Simulation summary

formula & space group & observed & functional & remark & result \\
\hline
LaCu3Ni4O12 & Im-3 & - & r²SCAN & - & maximum magnetic moment on an individual atom 0.93 Bohr magnetons; volume magnetization μ$_{0M}$ 0.25 T; absolute spin polarisation at the Fermi level 100 %; E(lowest non-FM order) − E(FM) 19 meV per magnetic atom \\
Co1 Nd1 Zn4 & P$\bar{6}$m2 & - & r²SCAN & 4f moments left out & maximum magnetic moment on an individual atom 1.58 Bohr magnetons; volume magnetization μ$_{0M}$ 0.00 T; absolute spin polarisation at the Fermi level 0.00 %; E(lowest non-FM order) − E(FM) -41 meV per magnetic atom \\
Cu1 O6 Ra2 Te1 & I4/mmm & - & HSE06 & - & maximum magnetic moment on an individual atom 0.76 Bohr magnetons; volume magnetization μ$_{0M}$ 0.00 T; E(lowest non-FM order) − E(FM) -20 meV per magnetic atom \\
Co15 Mn2 Pr2 & R$\bar{3}$m & saturation moment per atom 1.52 μB (293 K) & r²SCAN & 4f moments left out & maximum magnetic moment on an individual atom 3.51 Bohr magnetons; volume magnetization μ$_{0M}$ 1.46 T; absolute spin polarisation at the Fermi level 44 %; E(lowest non-FM order) − E(FM) 97 meV per magnetic atom \\
double perovskite Ba2MnWO6 & Fm-3m & ordered moment 4.5 μB (for Mn, give or take 0.1, at 2 K, by neutron diffraction, on a powder) & HSE06 & - & maximum magnetic moment on an individual atom 4.25 Bohr magnetons; volume magnetization μ$_{0M}$ 0.00 T; E(lowest non-FM order) − E(FM) -8 meV per magnetic atom \\
Sb2 Sn1 Ti5 & I4/mcm & - & r²SCAN & the magnetic order is undecided & maximum magnetic moment on an individual atom 0.10 Bohr magnetons; volume magnetization μ$_{0M}$ 0.04 T; absolute spin polarisation at the Fermi level 16 %; E(lowest non-FM order) − E(FM) 1 meV per magnetic atom \\
Mn2AlCr3S8 & R-3m & - & r²SCAN & - & maximum magnetic moment on an individual atom 4.14 Bohr magnetons; volume magnetization μ$_{0M}$ 0.00 T; E(lowest non-FM order) − E(FM) -9 meV per magnetic atom \\
Mn1 O4 Sr2 & I4/mmm & ordered moment 2.42 μB (K2NiF4 type, for Mn, along c, neutron diffraction) & r²SCAN & - & maximum magnetic moment on an individual atom 2.43 Bohr magnetons; volume magnetization μ$_{0M}$ 0.00 T; E(lowest non-FM order) − E(FM) -70 meV per magnetic atom \\
Ag1 F4 Na2 & P2$_{1}$/c & - & r²SCAN & the magnetic order is undecided & maximum magnetic moment on an individual atom 0.56 Bohr magnetons; volume magnetization μ$_{0M}$ 0.12 T; E(lowest non-FM order) − E(FM) -1 meV per magnetic atom \\
Y6In3O & Cmc21 & - & r²SCAN & - & maximum magnetic moment on an individual atom 0.19 Bohr magnetons; volume magnetization μ$_{0M}$ 0.00 T; absolute spin polarisation at the Fermi level 0.00 %; E(lowest non-FM order) − E(FM) -5 meV per magnetic atom \\
O16 P4 V3 & P2$_{1}$/c & - & r²SCAN+U & - & maximum magnetic moment on an individual atom 0.83 Bohr magnetons; volume magnetization μ$_{0M}$ 0.12 T; E(lowest non-FM order) − E(FM) 1 meV per magnetic atom \\
Ca2BiMnO6 & P-1 & - & HSE06 & - & maximum magnetic moment on an individual atom 3.30 Bohr magnetons; volume magnetization μ$_{0M}$ 0.00 T; E(lowest non-FM order) − E(FM) -15 meV per magnetic atom \\
Fe4 Ge7 Hf4 & I4/mmm & - & r²SCAN & - & maximum magnetic moment on an individual atom 2.24 Bohr magnetons; volume magnetization μ$_{0M}$ 0.00 T; absolute spin polarisation at the Fermi level 0.00 %; E(lowest non-FM order) − E(FM) -53 meV per magnetic atom \\
praseodymium orthoferrite (PrFeO$_{3}$) & - & saturation magnetisation 0.0071 T (orthorhombically distorted perovskite) & r²SCAN+U & 4f moments left out & maximum magnetic moment on an individual atom 3.93 Bohr magnetons; volume magnetization μ$_{0M}$ 0.00 T; E(lowest non-FM order) − E(FM) -234 meV per magnetic atom \\
Ni2In-type MnNiGa & - & - & r²SCAN & - & maximum magnetic moment on an individual atom 3.75 Bohr magnetons; volume magnetization μ$_{0M}$ 1.20 T; absolute spin polarisation at the Fermi level 3 %; E(lowest non-FM order) − E(FM) 76 meV per magnetic atom \\
Ca4 O11 Ti4 & P1 & - & r²SCAN & - & maximum magnetic moment on an individual atom 0.30 Bohr magnetons; volume magnetization μ$_{0M}$ 0.10 T; absolute spin polarisation at the Fermi level 75 %; E(lowest non-FM order) − E(FM) 20 meV per magnetic atom \\
Nb3 O8 V1 & Cm & - & r²SCAN & - & maximum magnetic moment on an individual atom 1.79 Bohr magnetons; volume magnetization μ$_{0M}$ 0.00 T; E(lowest non-FM order) − E(FM) -14 meV per magnetic atom \\
Cr1 O3 Tl1 & Pnma & ordered moment 2.46 μB (for Cr, at 1.5 K, by neutron diffraction, on a polycrystal) & r²SCAN+U & - & maximum magnetic moment on an individual atom 2.41 Bohr magnetons; volume magnetization μ$_{0M}$ 0.00 T; E(lowest non-FM order) − E(FM) -21 meV per magnetic atom \\
B3 Mn1 Nb1 & Cmcm & - & r²SCAN & - & maximum magnetic moment on an individual atom 2.33 Bohr magnetons; volume magnetization μ$_{0M}$ 0.00 T; absolute spin polarisation at the Fermi level 0.00 %; E(lowest non-FM order) − E(FM) -19 meV per magnetic atom \\
Cu1 Fe1 O3 & R$\bar{3}$ & - & r²SCAN & - & maximum magnetic moment on an individual atom 3.58 Bohr magnetons; volume magnetization μ$_{0M}$ 0.72 T; E(lowest non-FM order) − E(FM) 42 meV per magnetic atom \\
O5 Ta1 W1 & C2/c & - & r²SCAN+U & - & maximum magnetic moment on an individual atom 0.41 Bohr magnetons; volume magnetization μ$_{0M}$ 0.00 T; E(lowest non-FM order) − E(FM) -6 meV per magnetic atom \\
Fe9 Ge7 Pb2 & P6/mmm & - & r²SCAN & - & maximum magnetic moment on an individual atom 2.48 Bohr magnetons; volume magnetization μ$_{0M}$ 0.00 T; absolute spin polarisation at the Fermi level 0.00 %; E(lowest non-FM order) − E(FM) -8 meV per magnetic atom \\
MnB2O4 & P21/c & - & r²SCAN+U & - & maximum magnetic moment on an individual atom 4.22 Bohr magnetons; volume magnetization μ$_{0M}$ 0.00 T; E(lowest non-FM order) − E(FM) -8 meV per magnetic atom \\
Al4 Fe3 Mn2 & P$\bar{3}$m1 & - & r²SCAN & - & maximum magnetic moment on an individual atom 3.29 Bohr magnetons; volume magnetization μ$_{0M}$ 1.33 T; absolute spin polarisation at the Fermi level 31 %; E(lowest non-FM order) − E(FM) 73 meV per magnetic atom \\